Calculated properties

When TaNbMoP3 (Amm2) (-2% uniaxial strain along [100]) is calculated with PET-MAD-S 1.6 (machine-learned potential), the volume is 15 Å³ per atom. When GaAlBP3 (C2221, No. 20) is calculated with DFT-PBE, the volume is 17 Å³ per atom. When Ta3VSe10 (Amm2, No. 38) (at 0.5 GPa) is calculated with PET-OMat-S+D3(BJ) (machine-learned potential), the volume is 31 Å³ per atom. Experiment gives MgAg (Pm-3m) at ambient pressure a volume of 18.00 Å³/atom (diffraction). We ran PBE+D3(BJ) on CsCl-type MgAg (at 4 GPa) and found that its volume is 17 Å³ per atom. We ran DFT-PBEsol on Mg2CdZn3O6 (P3m1, No. 156) and found that its volume is 10 Å³ per atom. We ran DFT-PBE on InGaPAs (P3m1, No. 156) and found that its volume is 25 Å³ per atom. When NbTaSiGe (Pmm2, No. 25) (at 16 GPa) is calculated with DFT-PBE, the volume is 15 Å³ per atom. Measurements on Rb2SnI6 (Fm-3m) find a volume of 43.36 Å³/atom (diffraction). We ran DFT-PBE on rubidium hexaiodostannate (Fm-3m, No. 225) and found that its volume is 47 Å³ per atom.